Calculated properties

- PdIn2 (space group I4/mcm), (100) surface, 6.5 Å film: DFT-PBEsol computed energy gap 0.00 eV
- Au-Cu compound AuCu5 (space group Cmmm, No. 65), (100) surface plane, 5.5 Å thick film: r2SCAN+SOC DOS near E_F (about ±0.2 eV) 0.384 states/eV per atom
- Ta-V-W compound TaV5W4 (space group P4/mmm, No. 123): DFT-PBEsol volume per atom 14.4 Å^3/atom
- Ba-Cd compound BaCd, thin (110)-oriented layer, thickness ≈ 9 Å, Ca substituted for the outermost Ba: DFT-PBEsol DOS near E_F (about ±0.2 eV) 0.859 states/eV per atom
- CsPbBiCl6 (space group P312), (11-20) surface, 3.7 Å film: DFT-PBEsol ionization potential 6.72 eV
- ordered Hg0.25Zn0.75Te (space group Cm, No. 8): DFT-HSE06 volume per atom 30.5 Å^3/atom
- double perovskite TaAlSr2O6 (space group Fm-3m, No. 225), substitutional manganese impurity at the tantalum site, site fraction 1/4: BLYP (remark: doubtful: it includes the strain energy of another functional's geometry) substitutional energy 6.31 eV
- titanium tantalum germanide Ti2TaGe2 (space group P4/mbm, No. 127), (100) surface plane, 13.5 Å thick film: DFT-PBEsol computed energy gap 0.00 eV
- calcium hafnium tin nitride Ca3HfSn2N6 (space group C2/m, No. 12): DFT-PBEsol computed energy gap 1.56 eV
- GaInAsSb (space group P3m1, No. 156), (11-20) surface plane, 6.5 Å thick film: DFT-PBEsol ionization potential 5.05 eV
- Ti2TaAlC2 (space group P-3m1), Cd substituting for Al, 12.5% Cd: DFT-HSE06 DOS near E_F (about ±0.4 eV) 0.273 states/eV per atom
- tin platinum sulfide SnPt3S8, neutral tin-on-platinum antisite defect (site 1 of 2) in a sheet, 36-atom simulation cell, with respect to the elemental phases: DFT-HSE06 formation energy E_f -0.10 eV
- rubidium potassium copper arsenide RbK3Cu2As2 (space group Pm, No. 6), substitutional zinc impurity at the copper site, site fraction 1/8: DFT-r2SCAN unit-cell edge length a 6.114 angstrom, unit cell dimension b 5.864 angstrom, c-axis length 6.678 angstrom, doped-site bond distance d_avg, averaged over the 2 nearest neighbours 2.393 angstrom, per-atom volume change ΔV/V_0 0.579 %
- MgRuCoGe (space group F-43m), (110) surface, 10.4 Å film: DFT-PBEsol specific surface energy 1.75 J/m2
- Fe-Pt-Mn-Ni compound Fe3Pt6MnNi2 (space group C2/m, No. 12): MACE-MPA-0 (machine-learned potential) (remark: not the ground state) polycrystalline shear modulus in the Voigt-Reuss-Hill approximation 81.84 GPa, E_VRH 216.1 GPa, ω_max(Γ) of the simulation cell 237.0 cm^-1, mixing energy relative to FePt2Ni and FePt2Mn in the P4/mmm structure 11.39 meV atom⁻¹, Poisson's ratio (Hill) 0.320, longitudinal sound speed in the polycrystalline material 4.552 km/s
- AlB2, (11-20) film, about 8 Å thick, with Sc for the outermost Al: DFT-HSE06 computed energy gap 0.00 eV
- Zr-Pd compound Zr3Pd5 (space group P4/mmm, No. 123), neutral zirconium monovacancy (14-fold site), supercell of 32 atoms, under zirconium-rich conditions: MACE-MPA-0 (machine-learned potential) formation energy E_f 2.72 eV
- Pd4Ge4Se3S (space group P1): DFT-r2SCAN crystallographic density D_x 7.416 g/cm^3, mean NN distance 2.436 angstrom, unit-cell edge length a 5.997 angstrom, unit cell dimension b 6.028 angstrom, c-axis length 6.103 angstrom, average distance from S to its 4 nearest neighbors 2.493 angstrom
- VWTaC3 (space group P3m1), Cr substituting for V, 1 in 4: DFT-PBEsol DOS near E_F (about ±0.4 eV) 0.476 states/eV per atom, spin polarization P close to the Fermi level 0.18 %, total magnetization of the cell 0.949 μB, largest single-site spin moment (m_max) 0.959 μB
- WMo2SnS8 (space group P3m1), neutral Mo vacancy (site 2 of 2), 36-atom cell, from the pure elements: PET-MAD-S 1.6 (machine-learned potential) (remark: doubtful: it includes the strain energy of another functional's geometry) formation energy E_f 6.04 eV
- YNi2Cu4 (space group I4/mmm), (101) surface, 3.8 Å film: DFT-HSE06 work function φ 4.57 eV
- γ-Nb4N3 (space group I4/mmm, No. 139), substitutional magnesium impurity at the niobium site (4-fold site), site fraction 1/20: DFT-PBEsol DOS near E_F (about ±0.4 eV) 0.410 states/eV per atom
- lithium tin bromide LiSnBr3 (space group R3c, No. 161), (11-20) surface plane, 14.4 Å thick film: DFT-PBEsol ionization potential 6.34 eV
- La-Mo-Ir compound LaMo11Ir4 (space group P1, No. 1), dopants on mutually distant sites: optB88-vdW (remark: doubtful: the cells may differ in a second way, such as a distortion that only some of them made, so their differences needn't come from the stated change) DOS near E_F (about ±0.4 eV) 1.019 states/eV per atom
- gallium selenide GaSe (space group Fm-3m, No. 225): DFT-PBEsol volume per atom 20.0 Å^3/atom [measured: GaSe (P63/mmc): volume 24.13 Å³/atom (diffraction)]
- strontium copper oxide SrCu2O2 (space group I41/amd, No. 141), substitutional scandium impurity at the copper site, site fraction 1/12: WC (remark: doubtful: it includes the strain energy of another functional's geometry) substitutional energy -1.11 eV
- nickel rhodium fluoride NiRhF6 (space group R-3, No. 148), substitutional magnesium impurity at the nickel site, site fraction 1/4: DFT-r2SCAN substitutional energy -4.59 eV
- pyrite-type MgO2, substitutional antimony impurity at the magnesium site, site fraction 1/16: AM05 total magnetization of the cell 0.999 μB, largest single-site spin moment (m_max) 0.065 μB
- Mn-Fe-Pt-Ni compound Mn4FePtNi4, thin (110)-oriented layer, around 9 Å in thickness, indices relative to the ordered structure's axes: DFT-PBEsol work function φ 4.04 eV
- Cu3Au-type Pt3Mn, substitutional magnesium impurity at the platinum site, site fraction 1/24: MACE-MPA-0 (machine-learned potential) substitutional energy -0.77 eV
- strontium thallium tin chloride SrTl2SnCl6 (space group R3, No. 146), substitutional selenium impurity at the chlorine site (site 2 of 2), site fraction 1/18: r2SCAN+rVV10 (remark: doubtful: it relaxed to a cell whose proportions differ from the given one's by over 8%) total magnetization of the cell 1 μB, largest single-site spin moment (m_max) 0.280 μB
- double perovskite AlLiK2H6, substitutional strontium impurity at the potassium site, site fraction 1/8: PET-MAD-S 1.6 (machine-learned potential) substitutional energy -1.13 eV